MnIn (P6/mmm), +2% uniaxial strain along [11-20]
functional: DFT-LDA
electronic density of states near the Fermi level (within about 0.2 eV): 1.237 states/eV per atom
spin polarization around the Fermi energy: -60.56 %
maximum local spin moment: 3.023 Bohr magnetons

ZrCoZnIn (F-43m)
functional: WC
electronic density of states near the Fermi level (within about 0.2 eV): 0.406 states/eV per atom
average Fermi velocity: 1.881 10⁵ m/s

Ta3Pd2 (I4/mmm)
functional: r2SCAN meta-GGA
electronic density of states near the Fermi level (within about 0.2 eV): 0.655 states/eV per atom

WCo (P4/mmm)
functional: GGA-PBEsol
electronic density of states near the Fermi level (within about 0.2 eV): 0.615 states/eV per atom
average Fermi velocity: 5.160 10⁵ m/s
intraband plasma frequency ωp (isotropic average): 6.473 eV
ħω_p,ab: 6.877 eV
Drude plasma energy ħω_p along the c axis: 5.575 eV
direction-averaged resistivity scaling figure of merit (ρ0λ): 7.673 10⁻¹⁶ Ω m²

RhCu2Ga (P4/mmm)
functional: HSE06 hybrid DFT
electronic density of states near the Fermi level (within about 0.2 eV): 0.165 states/eV per atom
average Fermi velocity: 8.702 10⁵ m/s

BaIr2Ni (R3m)
functional: DFT-LDA
electronic density of states near the Fermi level (within about 0.2 eV): 1.005 states/eV per atom
average Fermi velocity: 1.137 10⁵ m/s

Mg4ZnCu3 (P4/mmm)
functional: HSE06 hybrid DFT
electronic density of states near the Fermi level (within about 0.2 eV): 0.245 states/eV per atom

ZrAl2Si (I-4m2)
functional: r2SCAN meta-GGA
electronic density of states near the Fermi level (within about 0.2 eV): 0.210 states/eV per atom
average Fermi velocity: 4.183 10⁵ m/s
intraband plasma frequency ωp (isotropic average): 2.726 eV
ħω_p,ab: 2.982 eV
Drude plasma energy ħω_p along the c axis: 2.124 eV
direction-averaged resistivity scaling figure of merit (ρ0λ): 34.05 10⁻¹⁶ Ω m²

L10 CoPt (P4/mmm)
functional: mBEEF
electronic density of states near the Fermi level (within about 0.2 eV): 0.751 states/eV per atom
average Fermi velocity: 4.693 10⁵ m/s
spin polarization around the Fermi energy: -57.54 %
maximum local spin moment: 2.130 Bohr magnetons
measured: ordered moment 1.7 μB (for Co, on a powder)

L12 TiPt3 (Pm-3m), at 4 GPa
functional: HISS+SOC
electronic density of states near the Fermi level (within about 0.2 eV): 0.194 states/eV per atom
average Fermi velocity: 3.597 10⁵ m/s

NbRu (Cmmm)
functional: r2SCAN-L
electronic density of states near the Fermi level (within about 0.2 eV): 1.063 states/eV per atom
average Fermi velocity: 3.966 10⁵ m/s

Zr2TiAg (P4/mmm), lattice parameters set to Zr2TiCu values
functional: r2SCAN meta-GGA
electronic density of states near the Fermi level (within about 0.2 eV): 0.788 states/eV per atom

TaCo2B2 (I4/mmm), -1.5% biaxial strain in the (110) plane
functional: HSE03
electronic density of states near the Fermi level (within about 0.2 eV): 0.347 states/eV per atom
ΔE vs. the undeformed cell: 10.01 meV atom⁻¹
mean biaxial stress (tension positive): -11.71 GPa

CuGaGe (F-43m)
functional: GGA-PBEsol
electronic density of states near the Fermi level (within about 0.2 eV): 0.330 states/eV per atom
average Fermi velocity: 10.94 10⁵ m/s
arithmetic mean of the Voigt and Reuss shear moduli: 25.67 GPa
Hill-averaged Young's modulus: 70.60 GPa
elastic stiffness coefficient c11: 120.3 GPa
elastic stiffness coefficient c12: 81.02 GPa

Ge5Si2C (Cmm2), P = 12 GPa
functional: GGA-PBEsol
electronic density of states near the Fermi level (within about 0.2 eV): 0.059 states/eV per atom

FeIrCu2 (P4mm)
functional: TM
remark: not the ground state
electronic density of states near the Fermi level (within about 0.2 eV): 0.902 states/eV per atom
average Fermi velocity: 3.258 10⁵ m/s
spin polarization around the Fermi energy: 8.83 %
maximum local spin moment: 2.561 Bohr magnetons

Ti3Mo2Pt (P4/mmm), P = 6 GPa
functional: HSE06 hybrid DFT
electronic density of states near the Fermi level (within about 0.2 eV): 0.795 states/eV per atom

Sc4PdNi2Cu (R-3m), +1% (10-10) biaxial strain, out-of-plane dimension fixed
functional: r2SCAN meta-GGA
electronic density of states near the Fermi level (within about 0.2 eV): 0.631 states/eV per atom
ΔE vs. the undeformed cell: 2.641 meV atom⁻¹
mean biaxial stress (tension positive): 2.435 GPa

VB (I41/amd)
functional: rSCAN
electronic density of states near the Fermi level (within about 0.2 eV): 0.329 states/eV per atom
relative energy vs. the Cmcm polymorph: 10.97 meV atom⁻¹

V8Au (I4/mmm)
functional: r2SCAN+SOC
electronic density of states near the Fermi level (within about 0.2 eV): 0.960 states/eV per atom

MgGa2 (R-3m)
functional: LDA (VWN)
electronic density of states near the Fermi level (within about 0.2 eV): 0.471 states/eV per atom
average Fermi velocity: 9.138 10⁵ m/s

CaCuB (P-6m2)
functional: DFT-LDA
electronic density of states near the Fermi level (within about 0.2 eV): 0.731 states/eV per atom

LaHf2In3 (P4/mmm)
functional: HSE06 hybrid DFT
electronic density of states near the Fermi level (within about 0.2 eV): 0.422 states/eV per atom

Mo2Cu3Ag3 (Amm2)
functional: r2SCAN+SOC
electronic density of states near the Fermi level (within about 0.2 eV): 0.826 states/eV per atom